Zr2SnC MAX phase, (10-10) surface plane by DFT-r2SCAN => work function 3.74 eV
Lu-Hf-Ag-Sn compound LuHf20Ag3Sn12 (space group P-31m), NM calculation by DFT-r2SCAN => cell volume per atom 21.2 Å³/atom
Mg2HgZn2Se5 (magnesium mercury zinc selenide) (space group Cm) by r²SCAN+rVV10 => D_calc 5.14 g/cm^3, decomposition energy ΔE_d (compound minus competing phases) 29 meV per atom, energy of cohesion 3.07 eV per atom
K2Cu2Te5 (potassium copper telluride) (space group Cmcm), (010) surface plane by RPBE (remark: relaxed again to a volume 11% larger than its try's) => RPBE ΔE_ads(*O) 1.161 eV, ΔE_OOH* (RPBE) 3.47 eV, RPBE adsorption energy difference ΔE_O − ΔE_OOH -2.31 eV
YS2 (yttrium sulfide) (space group C2/m) by PBEsol ΔSCF, scaled to measurement => est. first 4f-to-5d transition energy of Ce(III) in absorption 2.70 eV
NpNbO4 (neptunium niobium oxide) (space group C2/c), (010) surface plane by band alignment (HSE06, as a correction to r²SCAN) => HSE06 conduction band offset relative to cubic SiC 1.29 eV, HSE06 valence band offset (hole barrier) from cubic SiC -1.78 eV, min(CBO, VBO) vs. cubic SiC (HSE06, most stable face) -1.78 eV
Ta5Ge3B (space group P6_3/mcm), (11-20) surface plane by DFT-r2SCAN => work function 4.46 eV
Hf2Mn3Ge (hafnium manganese germanide) (space group P6_3/mmc) by DFT-r2SCAN => cell volume per atom 16.1 Å³/atom
Ca2Al2O5 (space group Ima2) by HSE06 with spin-orbit coupling where it matters, at 300 K => conduction-band DOS effective mass from HSE06 0.48 m_0
Y-Co-Al compound Y3Co2Al9 (space group Immm) by DFT-r2SCAN => modulus of rigidity (G) 73 GPa, elastic modulus (E) 174 GPa
Y8Al7SbO24 (space group P-1), NM calculation by r²SCAN0 => heat of formation -3.47 eV per atom
Zr4C3N (space group R-3m) by DFT-r2SCAN => D_calc 6.70 g/cm^3, decomposition energy ΔE_d (compound minus competing phases) 7 meV per atom, energy of cohesion 7.58 eV per atom, DOS at E_F 0.14 per eV per atom
Mg3Hg12WS16 (magnesium mercury tungsten sulfide) (space group I-43m), (310) surface plane by r²SCAN+rVV10 (remark: perhaps lowered by a distortion) => specific surface energy 0.32 J/m²
WTe3O12 (space group P-1) by DFT-HSE06 => calculated band gap with SOC 3.60 eV
LuZr2N3 (lutetium zirconium nitride) (space group C2/m) by DFT-r2SCAN => modulus of rigidity (G) 169 GPa, elastic modulus (E) 410 GPa
Li-Ca-Bi compound LiCaBi (space group Pnma) by r²SCAN+rVV10 => equilibrium crystal shape (ECS) elongation 1.05, flatness of the crystal's equilibrium form 1.01, fractional area of the dominant set of symmetry-equivalent faces on the Wulff polyhedron 23 %, surface energy weighted by Wulff facet area fractions 0.776 J/m², formation energy at a particle size of 5 nm -0.812 eV per atom, Wulff crystal sphericity 0.95